Computed values

Calculations on ordered Hf0.5Zr0.5Si in P21/m ((001) in-plane biaxial strain of +1%) with DFT-LDA yield an electronic density of states near the Fermi level (within about 0.2 eV) of 0.247 states/eV per atom.
Calculations on Ag1 Bi1 Co1 Cu1 in P3m1 with DFT (PBEsol) yield an electronic density of states near the Fermi level (within about 0.2 eV) of 0.803 states/eV per atom, a mean Fermi velocity ⟨v_F⟩ of 2.512 10⁵ m/s, a spin polarization around the Fermi energy of -36.16 % and a largest atomic spin magnetic moment of 1.044 Bohr magnetons.
With rev-vdW-DF2, we obtain for Al1 Bi2 I2 Pd3 in I-4m2 (under 1.5 GPa pressure) an electronic density of states near the Fermi level (within about 0.2 eV) of 0.357 states/eV per atom.
With DFT (r2SCAN), we obtain for Se1 Y1 in Fm-3m (at the lattice parameters of YS) an electronic density of states near the Fermi level (within about 0.2 eV) of 0.421 states/eV per atom and a mean Fermi velocity ⟨v_F⟩ of 9.764 10⁵ m/s.
With RPBE, we obtain for Ga1 Sb1 in P4/mmm (at the lattice parameters of AlSb) an electronic density of states near the Fermi level (within about 0.2 eV) of 0.533 states/eV per atom and a mean Fermi velocity ⟨v_F⟩ of 12.54 10⁵ m/s.
With DFT (PBEsol), we obtain for AlB2 in P6/mmm an electronic density of states near the Fermi level (within about 0.2 eV) of 0.123 states/eV per atom.
Calculations on NaTl-type LiAl ((111) in-plane biaxial strain of +2%) with DFT (PBEsol) yield an electronic density of states near the Fermi level (within about 0.2 eV) of 0.181 states/eV per atom, a mean Fermi velocity ⟨v_F⟩ of 5.653 10⁵ m/s, a total energy per atom referenced to zero strain of 4.439 meV atom⁻¹ and a half-trace of the in-plane stress tensor (compression negative) of 2.401 GPa.
Calculations on AlCu in P4/mmm with DFT (PBEsol) yield an electronic density of states near the Fermi level (within about 0.2 eV) of 0.329 states/eV per atom and a mean Fermi velocity ⟨v_F⟩ of 9.479 10⁵ m/s.
Calculations on LaNiAg in P-62m with DFT-LDA yield an electronic density of states near the Fermi level (within about 0.2 eV) of 0.574 states/eV per atom.
Calculations on C15 LaIr2 with SCAN (remark: doubtful) yield an electronic density of states near the Fermi level (within about 0.2 eV) of 0.591 states/eV per atom.
Calculations on W2AuAl5 in P4/mmm with SCAN (remark: doubtful) yield an electronic density of states near the Fermi level (within about 0.2 eV) of 0.163 states/eV per atom.
Calculations on CoPtSi2 in Pmc21 with optB88-vdW yield an electronic density of states near the Fermi level (within about 0.2 eV) of 0.231 states/eV per atom.
Calculations on C2 Si1 W1 in R3m (+1.5% strain applied along the [0001] axis) with DFT (PBEsol) yield an electronic density of states near the Fermi level (within about 0.2 eV) of 0.402 states/eV per atom and a mean Fermi velocity ⟨v_F⟩ of 3.412 10⁵ m/s.
With PW91, we obtain for Co3 Ni3 Ru2 in P-4m2 an electronic density of states near the Fermi level (within about 0.2 eV) of 1.538 states/eV per atom, a spin polarization around the Fermi energy of -6.81 % and a largest atomic spin magnetic moment of 1.252 Bohr magnetons.
With LDA (VWN), we obtain for Ni1 Pd1 Te4 in P2/m an electronic density of states near the Fermi level (within about 0.2 eV) of 0.485 states/eV per atom.
With optB86b-vdW, we obtain for Co in Im-3m an electronic density of states near the Fermi level (within about 0.2 eV) of 1.518 states/eV per atom, a mean Fermi velocity ⟨v_F⟩ of 3.084 10⁵ m/s, a spin polarization around the Fermi energy of -81.43 % and a largest atomic spin magnetic moment of 1.693 Bohr magnetons. Measurements on Co (Im-3m) find an ordered moment of 1.7 μB (film, for Co).